{"formula": "SrCrO4", "sg": "P21/c", "xc": "DFT (PBE)", "remark": "doubtful: it includes the strain energy of another functional's geometry", "enthalpy of formation [eV per atom]": -2.4, "experiment": "formation enthalpy = -1435 kJ/mol (monoclinic)"}
{"formula": "Nb6AlIr", "sg": "Pm-3", "xc": "r2SCAN meta-GGA", "enthalpy of formation [eV per atom]": -0.4}
{"formula": "TiIrO4", "sg": "Cmmm, #65", "xc": "RPBE", "remark": "doubtful: it includes the strain energy of another functional's geometry", "enthalpy of formation [eV per atom]": -1.7}
{"formula": "CdZnAlGa3O8", "sg": "R3m", "xc": "MACE-MPA-0 (machine-learned potential)", "enthalpy of formation [eV per atom]": -2.1}
{"formula": "GaAl5AsP5", "sg": "Pmm2", "xc": "PET-OMAD-S (machine-learned potential)", "enthalpy of formation [eV per atom]": -0.5}
{"formula": "NiAuAg6In4", "sg": "Cm", "xc": "PET-OMat-S (machine-learned potential)", "enthalpy of formation [eV per atom]": 0.0}
{"formula": "Sc4MgZnS8", "sg": "F-43m", "xc": "DFT (PBEsol)", "enthalpy of formation [eV per atom]": -1.7}
{"formula": "Bi4Sb4S6TeSe5", "sg": "Pm", "xc": "r2SCAN+rVV10", "remark": "doubtful: it includes the strain energy of another functional's geometry", "enthalpy of formation [eV per atom]": -0.4}
{"formula": "Ba2TiNbO6", "sg": "P4/mmm", "xc": "r2SCAN meta-GGA", "remark": "doubtful: it includes the strain energy of another functional's geometry", "enthalpy of formation [eV per atom]": -3.2}
{"formula": "SnGe2SeTe2", "sg": "P3m1, #156", "xc": "rSCAN", "remark": "doubtful: it includes the strain energy of another functional's geometry", "enthalpy of formation [eV per atom]": -0.1}
{"formula": "Rh3Ir", "sg": "Pmm2, #25", "xc": "RPBE", "remark": "doubtful: it includes the strain energy of another functional's geometry", "enthalpy of formation [eV per atom]": 0.0}
{"formula": "HfZrNi2Sn2", "sg": "R3m, #160", "xc": "PET-OMat-S+D3(BJ) (machine-learned potential)", "enthalpy of formation [eV per atom]": -0.7}
{"formula": "InGaAlAs3", "sg": "P3m1, #156", "xc": "revTPSS", "remark": "doubtful: it includes the strain energy of another functional's geometry", "enthalpy of formation [eV per atom]": -0.3}
{"formula": "TiSn2Se6", "sg": "P-3m1", "xc": "PBE+D3(BJ)", "enthalpy of formation [eV per atom]": -0.6}
{"formula": "Sc2GaAl3N6", "sg": "C2/m, #12", "xc": "PET-OMat-S (machine-learned potential)", "enthalpy of formation [eV per atom]": -1.2}
{"formula": "In3GaTe2SeS", "sg": "Cm, #8", "xc": "r2SCAN+D3(BJ)", "enthalpy of formation [eV per atom]": -0.5}
{"formula": "SnO2", "sg": "I4/m", "xc": "r2SCAN meta-GGA", "remark": "doubtful: it includes the strain energy of another functional's geometry", "enthalpy of formation [eV per atom]": -1.8, "experiment": "SnO2 (tetragonal, P42/mnm): formation enthalpy = -577.63 kJ/mol (298 K)"}
{"formula": "osbornite (TiN)", "xc": "DFT-LDA", "remark": "doubtful: it includes the strain energy of another functional's geometry", "enthalpy of formation [eV per atom]": -2.2, "experiment": "formation enthalpy = -338 kJ/mol (cubic, 298 K)"}
{"formula": "Ta2O5", "sg": "Pbam, #55", "xc": "DFT (PBE)", "enthalpy of formation [eV per atom]": -2.8, "experiment": "Ta2O5 (phase not stated): formation enthalpy = -489 kcal/mol (298 K)"}
{"formula": "LiGaS2", "sg": "P-3m1, #164", "xc": "PW91", "remark": "doubtful: it includes the strain energy of another functional's geometry", "enthalpy of formation [eV per atom]": -0.9}
{"formula": "CoNiSi4", "sg": "P4/mmm", "xc": "DFT-LDA", "remark": "doubtful: it includes the strain energy of another functional's geometry", "enthalpy of formation [eV per atom]": -0.6}
{"formula": "Lu2Y2N3F3", "sg": "Pm", "xc": "PET-MAD-S 1.6 (machine-learned potential)", "enthalpy of formation [eV per atom]": -2.8}
{"formula": "NiSe", "sg": "P4/nmm, #129", "case": "ultrathin sheet, 1 ML", "xc": "DFT-LDA", "remark": "doubtful: it includes the strain energy of another functional's geometry", "enthalpy of formation [eV per atom]": 0.0}
{"formula": "TaNbN2", "sg": "Pmm2, #25", "xc": "DFT (PBEsol)", "enthalpy of formation [eV per atom]": -1.4}
{"formula": "In3Ga2P3As2", "sg": "Cm, #8", "xc": "PET-MAD-S 1.6 (machine-learned potential)", "enthalpy of formation [eV per atom]": -0.4}
{"formula": "Al4B4N4As3P", "sg": "P-6m2", "xc": "DFT-LDA", "enthalpy of formation [eV per atom]": -0.4}
{"formula": "B19 MoIr", "sg": "Pmma", "xc": "vdW-DF-cx", "remark": "doubtful: it includes the strain energy of another functional's geometry", "enthalpy of formation [eV per atom]": -0.4}
{"formula": "Sb4Te5Se", "sg": "Pm, #6", "xc": "PBE+D3(BJ)", "enthalpy of formation [eV per atom]": -0.1}
{"formula": "AlInPAs", "sg": "Cm, #8", "xc": "DFT (PBE)", "enthalpy of formation [eV per atom]": -0.4}
{"formula": "AlCu", "sg": "C2/m", "xc": "AM05", "remark": "doubtful: it includes the strain energy of another functional's geometry", "enthalpy of formation [eV per atom]": -0.1, "experiment": "AlCu (η2, C2/m): formation enthalpy = -39.9 kJ/mol"}
{"formula": "Ta2VC3", "sg": "Immm", "xc": "PET-OMat-S (machine-learned potential)", "enthalpy of formation [eV per atom]": -0.6}
{"formula": "3R-CaSi2", "sg": "R-3m, #166", "xc": "r2SCAN meta-GGA", "remark": "doubtful: it includes the strain energy of another functional's geometry", "enthalpy of formation [eV per atom]": -0.4, "experiment": "CaSi2 (6-layer polytype, R-3m): formation enthalpy = -113.4 kJ/mol, or -0.3918 eV/atom (powder, 298 K, Knudsen effusion mass spectrometry and microbalance)"}